DFT results

Compound & Symmetry & Case & Method & Remark & Largest on-site spin moment [μB] & experiment \\
\hline
orthorhombic BaSi2 & Pnma & F substituting for Si (site 1 of 3), 3.12% F & HSEsol & doubtful: the result may have an error that comes from the set-up or the analysis & 0.110 & - \\
HCrO2 & Pc & - & vdW-DF & - & 2.679 & - \\
MnFe3Co (010) & Imm2 & film 3.5 angstroms in thickness & HSEsol & doubtful: the result may owe much to the strain of another method's geometry & 3.976 & - \\
Cs3MnF7 & P4/mbm & - & PBEsol+U & - & 2.868 & - \\
Tl2ReBr6 & C2/m & - & DFT (LDA) & not the ground state & 2.282 & - \\
Eu2RuH6 & Fm-3m & (110) surface, 10.4 Å film & DFT (r2SCAN) & - & 6.569 & - \\
La3Mn2Sb3O14 & R-3m & - & DFT (PBEsol) & - & 4.219 & - \\
Co2Pt & - & (001)-oriented film, thickness ≈ 11 Å, Rh substituted for the outermost Co & DFT (PBEsol) & - & 1.858 & - \\
β-zinc molybdate & - & Se substitutional on Zn (Se_Zn), site fraction 1/4 & DFT (r2SCAN) & doubtful: two programs disagree under PBEsol & 0.478 & - \\
CaGa4O7 & C2/c & Ru substituting for Ga (site 2 of 2), 1 in 16 & DFT (PBEsol) & doubtful: differences from other cells or methods may come from unequal k-meshes, smearings or other settings & 0.562 & - \\
BaSr2CrF8 & P-1 & - & MS1 & - & 3.716 & - \\
TaO2F & Ima2 & Mo substituting for Ta, 1 in 8 & DFT (r2SCAN) & - & 0.733 & - \\
Cs2MoOCl5 & I4mm & (100) surface, 7.2 Å film & hybrid DFT (HSE06) & - & 0.483 & - \\
lithium azide (LiN3) & R-3m & O substitutional on N (O_N) (1-fold site), site fraction 1/24 & DFT (r2SCAN) & doubtful: the cell's symmetry or starting geometry may have kept it from a lower structure & 0.366 & - \\
MnPt3O8 & R-3m & sheet, 1 layer & HSEsol & not the ground state & 3.119 & - \\
manganese ditelluride (MnTe2) & Cmcm & - & hybrid DFT (HSE06) & - & 4.078 & MnTe2 (Pa-3): ordered moment 4.28 μB (for Mn, at 4 K) \\